formula & space group & system & functional & remark & result & observed \\
\hline
InZn2AgTe4 & I-4 & - & HSE & - & calculated least direct gap 1.29 eV; calculated band gap with spin-orbit coupling 1.01 eV; density 5.71 g/cm³; energy above competing phases 9 meV/atom & - \\
Ga2ZnS4 & P-42m & - & r²SCAN & - & lattice thermal conductivity along a at 300 K by the Boltzmann equation in r2SCAN 16.70 W/(m K); lattice thermal conductivity along b at 300 K by the Boltzmann equation in r2SCAN 16.70 W/(m K); lattice thermal conductivity along c at 300 K by the Boltzmann equation in r2SCAN 14.10 W/(m K); free path beyond which half of the heat is carried at 300 K by the Boltzmann equation in r2SCAN 131.0 nm; mean lattice thermal conductivity with one isotope of each element at 300 K by the Boltzmann equation in r2SCAN 16.53 W/(m K); share of the heat-carrying phonons' scattering that is by four-phonon collisions at 300 K by the Boltzmann equation in r2SCAN 7.0 % & - \\
In2MgGeN4 & I-42m & - & HSE & - & net moment 0.00 μB/atom & - \\
Sc4SbS3 & P63/mmc & - & r2SCAN+rVV10 & - & density 4.31 g/cm³; energy above competing phases 31 meV/atom; cohesive energy 5.49 eV/atom; states at Fermi level 0.52 per eV per atom & - \\
Cu2InAlSe3S & P1 & - & r²SCAN & - & lattice thermal conductivity in its best direction at 300 K by the Boltzmann equation in r2SCAN 5.22 W/(m K) & - \\
AgTmSe2 & P212121 & - & r²SCAN & - & volume 24.1 Å³/atom & - \\
α-Zn3(PO4)2 & C2/c & - & r²SCAN & - & lattice thermal conductivity along a at 300 K by the Boltzmann equation in r2SCAN 2.57 W/(m K); lattice thermal conductivity along b at 300 K by the Boltzmann equation in r2SCAN 2.55 W/(m K); lattice thermal conductivity along c at 300 K by the Boltzmann equation in r2SCAN 1.87 W/(m K); free path beyond which half of the heat is carried at 300 K by the Boltzmann equation in r2SCAN 19.3 nm; mean lattice thermal conductivity with one isotope of each element at 300 K by the Boltzmann equation in r2SCAN 2.29 W/(m K); share of the heat-carrying phonons' scattering that is by four-phonon collisions at 300 K by the Boltzmann equation in r2SCAN 24.6 % & - \\
ordered CaTe0.75S0.25 & P4/mmm & element: S & r2SCAN+rVV10, harmonic & - & lowest optical phonon at Γ (negative if imaginary) by r2SCAN 49 cm⁻¹; highest phonon at Γ without the LO shift by r2SCAN 266 cm⁻¹; lowest phonon among the waves that double the cell (negative if imaginary) by r2SCAN 30 cm⁻¹; most imaginary phonon (negative, or 0 if there is none) by r2SCAN 0 cm⁻¹; top of the phonon spectrum by r2SCAN 305 cm⁻¹; mean phonon frequency by r2SCAN 138 cm⁻¹ & - \\
ErCu3S3 & R-3 & - & r²SCAN & - & energy of formation -1.02 eV/atom & - \\
Rh4Sc3Li(11-20) surface & R-3m & - & r²SCAN & - & surface energy 1.76 J/m2 & - \\
MgZn2Te3 & Cc & temperature: 300, mass of: Mg, mass: 65.4 & Boltzmann equation in the hybrid HSE06, with Mg's mass set to 65.4 & - & share of the heat-carrying phonons' scattering that is by four-phonon collisions at 300 K by the Boltzmann equation in HSE06, with one element's mass changed 17.0 %; free path beyond which half of the heat is carried at 300 K by the Boltzmann equation in HSE06, with one element's mass changed 273.8 nm; lattice thermal conductivity along a at 300 K by the Boltzmann equation in HSE06, with one element's mass changed 11.28 W/(m K); lattice thermal conductivity along b at 300 K by the Boltzmann equation in HSE06, with one element's mass changed 10.42 W/(m K); lattice thermal conductivity along c at 300 K by the Boltzmann equation in HSE06, with one element's mass changed 11.12 W/(m K) & - \\
SnCu2BaS4(10-11) surface & P3121 & - & r2SCAN+rVV10 & may be polar & surface energy 0.65 J/m2 & - \\
Co3Mn5 & Cmmm & - & r²SCAN & - & largest atomic moment 3.41 μB; magnetisation 1.67 T; size of the spin polarisation at Fermi level 87 % & - \\
Al4Co5Si & P4/mmm & - & r²SCAN & - & bulk modulus 201 GPa & - \\
V2SiO5 & P-1 & temperature: 300, grain: 20 & r²SCAN & without scattering by spins & lattice thermal conductivity in its best direction at 300 K by the Boltzmann equation in r2SCAN 14.62 W/(m K); mean lattice thermal conductivity with one isotope of each element at 300 K by the Boltzmann equation in r2SCAN 13.31 W/(m K); lattice thermal conductivity along a at 300 K by the Boltzmann equation in r2SCAN 12.31 W/(m K); lattice thermal conductivity along b at 300 K by the Boltzmann equation in r2SCAN 14.34 W/(m K); lattice thermal conductivity along c at 300 K by the Boltzmann equation in r2SCAN 13.41 W/(m K) & - \\
MnInAlS4 & Pnma & - & derived from Berry phases for the Born charges (r2SCAN) & - & mean Born charge of In 3.96 e & - \\
InKSe2 & I-42d & - & HSE & - & calculated band gap 2.26 eV & InKSe2 (C2/c): optical gap = 2.71 eV (at an unstated temperature, from a Tauc plot of absorption, on a film) \\
GaSb2Te4 & R-3m & - & r2SCAN+rVV10 & - & shear modulus 13 GPa; Young's modulus 35 GPa & - \\
AlGeTe & R-3m & - & DD-r2SCANH with spin-orbit coupling & - & excess of the least direct gap over the band gap by DD-r2SCANH 0.00 eV & - \\
Sc6ZnS4 & Cmcm & - & r2SCAN with the coupling to phonons & - & Sommerfeld coefficient γ in r2SCAN, with any correction for spin-orbit coupling 21.00 mJ/(mol K²) & - \\
Ga3Ti5O & P63/mcm & - & r²SCAN & - & volume 14.4 Å³/atom & - \\
Ba8In8O19 & Cm & temperature: 300 & HSE & - & lattice thermal conductivity in its best direction at 300 K by the Boltzmann equation in HSE06 1.88 W/(m K); mean lattice thermal conductivity with one isotope of each element at 300 K by the Boltzmann equation in HSE06 1.70 W/(m K); share of the heat-carrying phonons' scattering that is by four-phonon collisions at 300 K by the Boltzmann equation in HSE06 11.9 %; free path beyond which half of the heat is carried at 300 K by the Boltzmann equation in HSE06 33.4 nm; lattice thermal conductivity along a at 300 K by the Boltzmann equation in HSE06 1.79 W/(m K); lattice thermal conductivity along b at 300 K by the Boltzmann equation in HSE06 1.52 W/(m K) & - \\
Ruddlesden-Popper Ba2ZrO4 & I4/mmm & - & r2SCANh & - & electronic permittivity 3.98; lowest optical vibration at Γ 84 cm⁻¹; highest vibration at Γ, with the longitudinal shift 652 cm⁻¹ & - \\
YReO4 & Cmcm & double counting: following, bands: r2scan, kelvin: 600, wavelength: 633 & r2SCAN+DMFT at 600 K with no U on the anions & - & paramagnet's gap in DMFT's optics 0.0 eV; reflectance at 633 nm by DMFT 61 %; absorption coefficient at 633 nm by DMFT 41.8 per μm; weight of the conductivity under 0.5 eV by DMFT, as a share of the bands' 91 %; solar absorptance of a metal's flat surface by DMFT 50 %; daylight transmittance of a 10 nm film by DMFT 72.8 % & - \\